[r²SCAN+D3(BJ)] C6H18Si2Se (space group C2/c): average volume per atom = 10.1 Å3/atom
[GAM] Hg2GeTe4 (space group I-4): average volume per atom = 37.5 Å3/atom
[PET-OMat-S (machine-learned potential)] AuZn5 (space group P2_1/m), -2.25% biaxial strain in the (010) plane: average volume per atom = 15.4 Å3/atom
[DFT-PBEsol] GaAlBAs3 (space group Cm): average volume per atom = 19.4 Å3/atom
[rVV10] C7H9NO2S (space group P1): average volume per atom = 9.5 Å3/atom [experiment: volume = 10.14 Å³/atom (295 K, diffraction)]
[MACE-MPA-0 (machine-learned potential)] Sn9Si7 (space group P3m1), +1.5% biaxial strain in the (0001) plane: average volume per atom = 28.9 Å3/atom
[DFT-PBEsol] Pb3CdSeTe3 (space group Cm), +2% biaxial strain in the (001) plane: average volume per atom = 31.1 Å3/atom
[DFT (LDA)] RbKNaCuF6 (space group F-43m): average volume per atom = 13.3 Å3/atom
[MACE-MPA-0 (machine-learned potential)] FePtZnCu (space group I-4m2): average volume per atom = 13.6 Å3/atom
[DFT (LDA)] SrMoO4 (space group I4_1/a), at 16 GPa: average volume per atom = 11.9 Å3/atom [experiment: SrMoO4 (I41/a) at ambient pressure: volume = 14.71 Å³/atom (diffraction)]
[PET-MAD-S 1.6+D3(BJ) (machine-learned potential)] HfZrTi2S4Se4 (space group C2/m): average volume per atom = 22.1 Å3/atom
[DFT-r2SCAN] AgMnTiS4 (space group Imma), -3% biaxial strain in the (001) plane: average volume per atom = 19.2 Å3/atom